formula & space group & case & functional & remark & electron effective mass [mₑ] & experiment \\
\hline
CdCO3 & R-3c & on the lattice of ZnCO3 & DFT-PBEsol & - & 0.71 & - \\
zinc-blende ZnS & F-43m & +3% biaxial strain in the (001) plane, other dimensions held & WC & - & 0.15 & unstrained ZnS (zincblende, F-43m): electron mass 0.34 m_e (average mass at zone centre) \\
ordered KI0.5Cl0.5 & P4/mmm & - & PBE+D3(BJ) & - & 0.39 & - \\
BiKS2 & R-3m & on the lattice of TlBiS2 & revPBE & - & 0.26 & - \\
CdZnS2 & P-4m2 & - & BLYP & - & 0.13 & - \\
ordered Mg0.5Hg0.5S & P-4m2 & - & DFT-PBE & - & 0.15 & - \\
KO3Br & R3m & +2.4% biaxial strain in the (0001) plane & WC & - & 0.70 & - \\
ScInN2 & P4/nmm & - & DFT-PBEsol & - & 0.29 & - \\
NaCl-type SrS & - & - & DFT-PBEsol & - & 0.40 & - \\
β-SrCN2 & - & - & DFT (LDA) & - & 0.58 & - \\
antifluorite Li2O & - & - & DFT-r2SCAN & - & 0.52 & - \\
NbFeAs & F-43m & - & DFT (LDA) & - & 0.28 & - \\
c-BN & - & - & r2SCAN+D3(BJ) & - & 0.37 & - \\
cristobalite-like BPO4 & - & +1% biaxial strain in the (001) plane & TASK & - & 0.61 & - \\
AlSrGeH & P3m1 & -1% biaxial strain in the (0001) plane & DFT-PBE & - & 0.23 & - \\
ordered In0.5Al0.5N & P3m1 & - & PBE+D3 & - & 0.14 & - \\
PtHfSi & F-43m & - & DFT (LDA) & - & 1.05 & - \\
wurtzite MgSe & P63mc & +2% biaxial strain in the (0001) plane, other dimensions held & DFT-PBEsol & - & 0.18 & - \\
3C-SiC & F-43m & +0.8% uniaxial strain along [110] & rSCAN & doubtful: differences from other cells or methods may come from unequal k-meshes, smearings or other settings & 0.30 & unstrained SiC (zincblende, F-43m): electron mass 0.31 m_e \\
ordered K1.25Na0.75S & P-43m & - & DFT-PBEsol & - & 0.33 & - \\
AlGa2As3 & I-4m2 & +2.25% uniaxial strain along [100] & revPBE+D3(BJ) & - & 0.05 & - \\
ScNaSe2 & R-3m & - & DFT-PBEsol & - & 0.62 & - \\
AlSc2N3 & I4/mmm & +3% uniaxial strain along [001] & DFT-PBEsol & doubtful: the gap is so narrow that the bands may be inverted & 0.18 & - \\
wurtzite CdSe & P63mc & at 1 GPa & revPBE & - & 0.07 & CdSe (wurtzite, P63mc) at ambient pressure: electron mass 0.13 m_e (300 K) \\
cuprite Cu2O & - & -0.5% biaxial strain in the (001) plane & rev-vdW-DF2 & - & 0.94 & unstrained Cu2O (cuprite, Pn-3m): electron mass 0.99 m_e \\
AlBAs2 & P-4m2 & - & PBEsol+SOC & doubtful & 0.42 & - \\
B2AsSb & R3m & - & DFT-PBE & - & 0.30 & - \\
ZnTe & F-43m & at 0.5 GPa & DFT-PBEsol & - & 0.09 & ZnTe (F-43m) at ambient pressure: electron mass 0.13 m_e \\
Cd2SSe & P-4m2 & +2% uniaxial strain along [001], other dimensions held & DFT-PBEsol & - & 0.07 & - \\
rock-salt SrO & Fm-3m & - & GLLB-SC & - & 0.58 & electron mass 0.77 m_e (polaron, Hall mobility) \\
wurtzite ZnO & - & at 4 GPa & DFT-PBEsol & - & 0.14 & ZnO (P63mc) at ambient pressure: electron mass 0.24 m_e (298 K) \\
TiSiC2 & P3m1 & +2.25% uniaxial strain along [11-20], other dimensions held & DFT (LDA) & doubtful: the k-points may have missed a band edge, or a crossing of bands & 0.31 & - \\